{"formula": "ZrHf2SSe5", "sg": "P3m1, no. 156", "xc": "r²SCAN+D3(BJ)", "mass per unit volume [g/cm³]": 6.505, "average nearest-neighbour interatomic distance [Å]": 2.647, "lattice constant a [Å]": 3.742, "unit-cell edge length c [Å]": 18.43, "⟨dNN⟩ (Hf site, 6-fold coordination) [Å]": 2.640}
{"formula": "AgCu2SbTe4", "sg": "I-42m, no. 121", "case": "+1.5% (110) biaxial strain", "xc": "MACE-MPA-0 (machine-learned potential)", "mean atomic volume [Å3/atom]": 30.9}
{"formula": "Fr2AsIBr4", "sg": "I4mm, no. 107", "xc": "PET-MAD-S 1.6 (machine-learned potential)", "min. optical phonon freq. at Γ (imag. as negative) [cm^-1]": 25.05}
{"formula": "tricopper silicide", "sg": "I4/mmm, no. 139", "xc": "MACE-MPA-0 (machine-learned potential)", "mean atomic volume [Å3/atom]": 12.0}
{"formula": "InGa5Al2As8", "sg": "R3m", "xc": "PBEsol", "remark": "without LO-TO splitting", "highest phonon wavenumber at q = 0 (without LO–TO splitting) [cm^-1]": 372}
{"formula": "3C-aluminum nitride", "case": "pressure: 8 GPa", "xc": "PBEsol+D3", "calculated minimum direct band gap [eV]": 4.428, "experiment": "AlN (F-43m): smallest direct gap 5.93 eV (film, spectroscopic ellipsometry)"}
{"formula": "Cd2HgSTe2", "sg": "I-4m2, no. 119", "xc": "r²SCAN", "electron effective mass m* [m_0]": 0.05}
{"formula": "Hg4S3Te", "sg": "R3m", "xc": "vdW-DF2", "min. optical phonon freq. at Γ (imag. as negative) [cm^-1]": 12.14}